Pb3ZrTi2O9 in Pmm2, +2% biaxial strain in the (100) plane | DFT (r2SCAN) | V/N: 13.9 A^3/atom
Ba2ScTaO6 in P4/mmm, No. 123 | PET-OMat-S (machine-learned potential) | incompressibility: 141 GPa
FePt2Ni in Cmmm, No. 65, +2% biaxial strain parallel to (001), zero out-of-plane strain | DFT-PBEsol (remark: doubtful) | E_strain: 16.93 meV/atom
Li2SnWO6 in P4/m, No. 83 | DFT-PBE | calculated band gap E_g: 2.08 eV
Ta2NbC3 in Immm, No. 71 | PET-OMAD-S (machine-learned potential) (remark: without LO-TO splitting) | top zone-centre optical mode: 652 cm^-1
ScMn2 in P63/mmc, No. 194 | DFT (r2SCAN) | calculated band gap E_g: 0.00 eV
Na2MnFeF7 in Imma, No. 74 | DFT (r2SCAN) | magnetic moment: 0.00 Bohr magnetons per atom
CuC6 in P6/mmm | DFT-PBEsol (remark: doubtful) | unit-cell edge length c: 3.824 Å
Ca2WTeO8 in I-4, No. 82, -3% biaxial strain parallel to (100), zero out-of-plane strain | DFT (r2SCAN) | hole eff. mass (directional harmonic avg.): 2.637 mₑ | average in-plane normal stress (+ tensile, − compressive): -6.761 GPa
Al4P3As in R3m, +1% uniaxial strain along [11-20] | GFN1-xTB (tight binding) | V/N: 21.6 A^3/atom
Cd4HgTe5 in Imm2, No. 44 | DFT (r2SCAN) | longest center-to-vertex distance in the Cd coordination polyhedron: 2.841 Å
TiSiC2 in P63mc, No. 186 | DFT-PBE | hole eff. mass (directional harmonic avg.): 0.688 mₑ
HfTi2N3 in P-3m1, No. 164 | optB88-vdW | V/N: 10.3 A^3/atom
NbZr2TiSi8 in Amm2 | WC | electronic density of states near the Fermi level (within about 0.4 eV): 0.386 states/eV per atom
MgZn4S5 in R3m, -3.6% uniaxial strain along [11-20] | DFT (r2SCAN) | unit-cell edge length a: 3.850 Å | unit-cell edge length c: 47.54 Å | theoretical density: 3.740 g/cm³ | average nearest-neighbor distance ⟨d_NN⟩: 2.333 Å | minimum first-shell coordination distance d_min of Zn: 2.325 Å | longest center-to-vertex distance in the Zn coordination polyhedron: 2.346 Å
Ir | DFT-PBE | theoretical density: 21.98 g/cm³ | average nearest-neighbor distance ⟨d_NN⟩: 2.738 Å | unit-cell edge length a: 3.873 Å | average of the 12 shortest interatomic distances from the Ir site: 2.738 Å; vs lab value: density = 22.4 g/cm³ (fcc, 293 K), a = 3.839 Å (fcc, 298 K)
α-Si3N4, uniaxial [1-100] strain of +1.5%, laterally clamped | GFN1-xTB (tight binding) | calculated minimum direct energy gap: 5.073 eV; vs lab value: unstrained Si3N4 (P31c): optical gap = 5.6 eV (powder, diffuse reflectance edge)
L12 Cu3Au, cell parameters taken from Co3Au | DFT (LDA) | calculated band gap E_g: 0.00 eV; vs lab value: unstrained Cu3Au (Pm-3m): band gap = 0 eV (a metal, no gap)
MnFe2Co2Ni7 in Pmmm, No. 47, under biaxial strain of -1% in the (001) plane | DFT-PBE | electronic density of states near the Fermi level (within about 0.4 eV): 0.881 states/eV per atom | near-E_F spin polarization: -36.20 % | largest on-site spin moment: 3.175 μB | E_strain: 1.657 meV/atom | average in-plane normal stress (+ tensile, − compressive): -2.385 GPa
SrSnBr4 in P4/nmm, No. 129 | r²SCAN+D3(BJ) | V/N: 31.4 A^3/atom
AuSn2 in Fm-3m, No. 225 | DFT-PBE | electronic density of states near the Fermi level (within about 0.2 eV): 0.539 states/eV per atom
Al3BN4 in Cm, No. 8 | DFT-PBE | calculated band gap E_g: 3.82 eV
IrSe2 in P-3m1 | DFT (LDA) | DOS at E_F: 0.602 states/eV per atom | average v_F: 4.534 10⁵ m/s
CuGe2N3 in Cmc21, No. 36 | DFT-PBE | calculated band gap E_g: 0.00 eV
V4Co4SnSi3 in P-43m | PET-OMat-S (machine-learned potential) | V/N: 14.0 A^3/atom
KLaCrO4 in I4mm | DFT-PBE | V/N: 13.3 A^3/atom
Ta2O5 in Cmmm | SevenNet-l3i5 (machine-learned potential) | V/N: 14.2 A^3/atom; vs lab value: Ta2O5 (Pmmm): volume = 12.73 Å³/atom (diffraction)
TbCoGa5 in P4/mmm, No. 123 | PET-OMat-S (machine-learned potential) | V/N: 17.5 A^3/atom
SnSiGe2 in I-42d, No. 122, under biaxial strain of -3% in the (001) plane | PET-MAD-S 1.6 (machine-learned potential) | softest optical mode frequency at q = 0 (negative if unstable): 69.57 cm^-1
PdNi2 in Immm, No. 71 | MACE-MPA-0 (machine-learned potential) (remark: without LO-TO splitting) | top zone-centre optical mode: 215 cm^-1
Li2RhGaO4 in P-3m1, No. 164 | hybrid DFT (HSE06) | calculated band gap E_g: 2.53 eV
Al2PAs in Pm, No. 6, uniaxial [010] strain of +1.6%, laterally clamped | DFT-PBE (remark: without LO-TO splitting) | top zone-centre optical mode: 415 cm^-1